First-principles data

| Compound | Space group | System | Theory | Remark | Result | measured |
|---|---|---|---|---|---|---|
| LiZnAuSn | No. 216 | at 1.5 GPa | r2SCAN+SOC | - | volume 17.0 Å³/atom | - |
| L11 NiCu | No. 166 | -0.8% uniaxial strain along [1-100] | PET-MAD-S 1.6 (machine-learned potential) | - | energy relative to the unstrained cell 0.473 meV/atom; uniaxial stress, positive in tension -1.776 GPa | - |
| antiperovskite Ca3PbO | Pm-3m | - | revPBE+D3(BJ) | - | formation energy -1.65 eV/atom | - |
| TiS2 | P-3m1 | - | optB88-vdW | - | volume 19.3 Å³/atom | volume = 18.96 Å³/atom (diffraction) |
| Sc2Se2Te | No. 119 | - | SevenNet-0 (machine-learned potential) | doubtful: the cell is unstable against strain in DFT | elastic constant C44 9.91 GPa; Poisson's ratio (Hill average) 0.373; longitudinal speed of sound in a polycrystal 4.100 km/s; transverse speed of sound in a polycrystal 1.844 km/s; elastic Debye temperature 201.1 K | - |
| alpha-GeSe | Pnma | - | GLLB-SC | - | calculated smallest direct gap 1.490 eV | smallest direct gap = 1.15 eV (single crystal, room-temperature absorption) |
| HfSiO4 | Cmmm | - | LDA | - | electron effective mass 0.54 m_e | - |
| zinc(II) oxide (ZnO) | - | +1% uniaxial strain along [0001] | HSE06@PBE | - | calculated band gap 2.42 eV | unstrained ZnO (P63mc): band gap = 3.2 eV (300 K) |
| rock salt tantalum monocarbide | No. 225 | at 7.5 GPa | PBEsol | - | volume 10.7 Å³/atom | TaC (Fm-3m) at ambient pressure: volume = 11.04 Å³/atom (diffraction) |
| zinc silicon nitride (ZnSiN2) | No. 14 | - | PET-MAD-S 1.6 (machine-learned potential) | - | formation energy -0.91 eV/atom | - |
| δ-H3AlO3 | - | +2% biaxial strain in the (001) plane | PBE0@PBE | - | calculated smallest direct gap 8.092 eV | - |
| Mg2AsCl | No. 160 | - | PBEsol | - | lowest optical phonon at the zone centre (negative if imaginary) 58.33 cm⁻¹ | - |
| Al4NPSb2 | No. 160 | at 1 GPa | r2SCAN+SOC | - | density of states within about 0.2 eV of the Fermi level 0.091 states/eV per atom | - |
| 4H-carborundum | - | started as P63mc (form 2) | rev-vdW-DF2 | - | energy relative to the P3m1 structure -792.9 meV/atom | - |
| Sn5MgO6 | No. 6 | - | MACE-MPA-0 (machine-learned potential) | doubtful: it includes the strain energy of another functional's geometry | formation energy -1.56 eV/atom | - |
| AuAgIn3 | No. 5 | - | MACE-MPA-0 (machine-learned potential) | - | formation energy -0.08 eV/atom | - |
| Hf3S5Te | - | sheet | BLYP | - | electron affinity 4.68 eV | - |
| Ni3Sb | No. 194 | - | AM05 | - | density of states within about 0.2 eV of the Fermi level 0.798 states/eV per atom | - |
| CoCuSi2 | Pmn21 | - | PBEsol | - | density of states within about 0.2 eV of the Fermi level 0.397 states/eV per atom | - |
| Pd5CoSi2Ge | No. 38 | -1% uniaxial strain along [100] | PBEsol | - | lattice constant a 3.545 Å; lattice constant b 11.15 Å; lattice constant c 6.233 Å; density 9.703 g/cm³; mean distance to the nearest neighbour 2.383 Å; shortest distance from Ge to its first shell of neighbours 2.346 Å | - |
| Ge6SiO8 | P63mc | - | PBE | doubtful: it includes the strain energy of another functional's geometry | formation energy -1.41 eV/atom | - |
| NiCu5 | P4/mmm | +1% uniaxial strain along [100], other dimensions held | MEAM (force field) | - | energy relative to the unstrained cell 0.879 meV/atom; uniaxial stress, positive in tension 2.364 GPa | - |
| CdSc2SnO6 | No. 164 | - | MACE-MPA-0+D3(BJ) (machine-learned potential) | - | elastic constant C44 17.53 GPa; Poisson's ratio (Hill average) 0.388; longitudinal speed of sound in a polycrystal 4.807 km/s; transverse speed of sound in a polycrystal 2.059 km/s; elastic Debye temperature 293.0 K | - |
| cubic antiperovskite Ca3BiN | - | - | HSEsol | - | calculated band gap 0.98 eV | - |
| BaSnP2O8 | C2/m | - | HSE06@PBE | - | calculated smallest direct gap 5.997 eV | optical gap = 3.65 eV (UV absorption edge, UV-Vis absorption) |
| ordered Cd0.5Zn0.5Al2O4 | No. 216 | - | PBEsol | - | formation energy -2.62 eV/atom | - |
| Mn | Fm-3m | - | PBE | - | density of states within about 0.2 eV of the Fermi level 1.513 states/eV per atom; mean Fermi velocity 3.961 10⁵ m/s; shear modulus (Hill average) 127.2 GPa; Young's modulus (Hill average) 332.1 GPa; elastic constant C11 391.0 GPa; elastic constant C12 230.0 GPa | Mn (α, I-43m): shear modulus = 79.5 GPa; Mn (α, complex cubic, I-43m): Young's modulus = 200 GPa |
| Cr2O3 | R-3c | - | PBEsol | - | lattice constant a 4.854 Å; lattice constant c 13.74 Å; density 5.399 g/cm³; mean distance to the nearest neighbour 1.942 Å; shortest distance from O to its first shell of neighbours 1.942 Å; longest distance from O to its first shell of neighbours 2.001 Å | a = 4.961, c = 13.599 Å, density = 5.21 g/cm³ (eskolaite, 298 K) |
| Li2FeNi3O8 | No. 166 | - | PET-OMat-S (machine-learned potential) | - | volume 9.8 Å³/atom | - |
| Ga2AlPAs2 | No. 5 | - | MACE-MPA-0 (machine-learned potential) | without LO-TO splitting | highest zone-center phonon 390 cm-1 | - |
| Ge4SiC3 | No. 156 | - | PBE | - | density 4.962 g/cm³; mean distance to the nearest neighbour 1.926 Å; lattice constant a 3.119 Å; lattice constant c 14.08 Å; mean distance from the Si site to its 3 nearest neighbours 1.884 Å | - |
| SrAl2TiO6 | No. 123 | - | PBEsol0 | - | calculated smallest direct gap 2.397 eV | - |